r²SCAN+U gives Sr6Ti3MoO14 (Pmm2) a magnetic moment of 0.0 μB/atom. r²SCAN+U predicts that AgCo(SO4)2 (C2/m) has a magnetic moment of 0.0 μB/atom. r²SCAN+rVV10 predicts that C6H18Cl4MnN2 (P21/c) has a magnetic moment of 0.0 μB/atom. r²SCAN+U gives perovskite cerium scandate a magnetic moment of 0.0 μB/atom. DFT (r2SCAN) predicts that Ag5(BF4)2F4 (P-1) has a magnetic moment of 0.0 μB/atom. r²SCAN+U predicts that NaTl2MoF6 (Fm-3m) has a magnetic moment of 0.3 μB/atom. r²SCAN+U gives thortveitite-type manganous pyrophosphate (C2/m) a magnetic moment of 0.0 μB/atom. r²SCAN+rVV10 gives MnGaAlSe4 (I-4) a magnetic moment of 0.0 μB/atom. DFT (r2SCAN) predicts that EuTiO3Cl (C2/m) has a magnetic moment of 1.0 μB/atom. DFT (r2SCAN) gives Li3SrMnN3 (R-3) a magnetic moment of 0.0 μB/atom. DFT (r2SCAN) predicts that La4RhO7 (C2/m) has a magnetic moment of 0.1 μB/atom. r²SCAN+U predicts that Sr2AlWO6 (I4/mmm) has a magnetic moment of 0.0 μB/atom. DFT (r2SCAN) gives CaAgF4 (I4/mcm) a magnetic moment of 0.0 μB/atom. r²SCAN+U+rVV10 gives Tl2MnF5·H2O (Cmcm) a magnetic moment of 0.0 μB/atom. DFT (r2SCAN) gives CuAu-I-type MnIr a magnetic moment of 0.0 μB/atom. r²SCAN+U gives tetragonal La-4310 a magnetic moment of 0.2 μB/atom. DFT (r2SCAN) gives Ba2IrO4 (P4/mmm) a magnetic moment of 0.0 μB/atom. r²SCAN+U predicts that BFN (Fm-3m) has a magnetic moment of 0.0 μB/atom. DFT (r2SCAN) gives CrBAsO (Pmc21) a magnetic moment of 0.0 μB/atom. r²SCAN+U gives Sc2V3O8 (P-1) a magnetic moment of 0.0 μB/atom. r²SCAN+U gives KCoO2 (P4/nmm) a magnetic moment of 0.0 μB/atom. r²SCAN+U predicts that Cs2NaVF6 (C2/m) has a magnetic moment of 0.2 μB/atom. DFT (r2SCAN) predicts that PuIr3B2 (P6/mmm) has a magnetic moment of 0.0 μB/atom. In the lab, Mn2CoSn (F-43m) shows a saturation moment per atom of 0.745 μB (polycrystal, 5 K, SQUID). DFT (r2SCAN) predicts that Mn2CoSn (Imm2) has a magnetic moment of 0.0 μB/atom.